1. W₅Mo₂(100) surface in Fmmm, 4.8 Å slab: PET-OMAD-S (machine-learned potential) surface energy 4.07 J/m²
2. CoCu2 in Fm-3m, (311) surface, 8.2 Å film: r2SCAN magnetic moment 0.64 μB per atom
3. CdZn₇S₈ in P3m1, point defect Ag(Cd), 1 out of 4: LDA (remark: doubtful: the moment doesn't fit the electron count, so bands are partly filled on this k-mesh) net spin moment of the cell 0.556 μB, largest spin moment on one atom 0.123 μB
4. gold(III) oxide(010) surface in Fdd2, 9.6 Å slab: r2SCAN electron affinity 6.31 eV
5. Ba2AlTaO6 in P4/mmm, Zn substituting for Al, 1 in 4: PET-OMat-S (machine-learned potential) substitution energy 4.04 eV
6. VSn₃O₈ in Immm: LDA volume 11.5 Å³ per atom
7. In₃P₂As in I-4m2, neutral point defect V(In) (next to 4 P), periodic cell with 30 atoms: PBE mean outward shift of the defect site's first shell of neighbours -0.171 Å, largest shift of a host atom 0.172 Å
8. copper indium telluride(110) surface in I-42d, 8.7 Å slab: LDA computed smallest direct gap 0.769 eV; vs measured: bulk CuInTe2 (I-42d): band gap 0.95 eV
9. 1T-tin diselenide in P-3m1, freestanding sheet, 2 ML: PBE+D3(BJ) electron affinity 5.29 eV; vs measured: SnSe2 (P-3m1): electron affinity 5.18 eV (n-type)
10. ZrSnSe₄ in P2/m, freestanding sheet, thickness 1 layer: LDA work function 6.06 eV
11. Ba₂ScTaO₆ in P4/mmm, neutral point defect V(O) (next to 2 Sc), supercell size: 30 atoms, reference: pure elements: r2SCAN formation energy 5.90 eV
12. Cd₂HgS₂Se(11-20) surface in P3m1, 8.5 Å slab: HSE06@PBE computed smallest direct gap 1.969 eV
13. hcp Ni in P63/mmc, (10-10) surface, 12.9 Å film: EAM (force field) surface energy 1.84 J/m²; vs measured: Ni (Fm-3m): mean surface energy 1.9 J/m² (at high temperature, weighted wire creep)
14. Mg4S2SeTe in P3m1: HSE06 computed band gap 2.31 eV
15. GeSi₅(11-20) surface in P3m1, hydrogen-terminated film, 7.7 Å thick: HSE06@PBE ionization energy 5.08 eV
16. platinum ditelluride, freestanding sheet: PBEsol computed widest gap near the Fermi level 0.794 eV, computed gap between filled and empty levels 0.794 eV
17. InAlO₃ in P6₃/mmc, neutral point defect V(O) (3-fold site), supercell size: 30 atoms, reference: pure elements: r2SCAN (remark: doubtful: it includes the strain energy of another functional's geometry) formation energy 6.86 eV
18. MgZn₄O₅(100) surface in I-4, 14.4 Å slab: PBE ionization energy 5.77 eV
19. TiNbAlC in P-3m1, neutral point defect Nb(Ti), periodic cell with 32 atoms: revPBE density of states within about 0.4 eV of the Fermi level 0.337 states/eV per atom
20. MoW2S6, neutral S-on-Mo antisite in a sheet, 36-atom cell: PBE+rVV10L ionization energy 5.37 eV
21. Tl2SnCl6 in Fm-3m, (111) surface, 17.8 Å film: PBE ionization energy 7.34 eV
22. HZO in I4₁/a: PBEsol volume 10.9 Å³ per atom
23. NbWMo₂S₈ in Pmm2: PBE+D3(BJ) density 5.720 g/cm³, mean distance to the nearest neighbour 2.409 Å, lattice constant a 3.191 Å, lattice constant b 11.93 Å, lattice constant c 5.530 Å, mean distance from W to its 6 nearest neighbours 2.409 Å
24. Cd4TeSe3 in P-43m: MACE-MPA-0 (machine-learned potential) elastic Debye temperature 166.5 K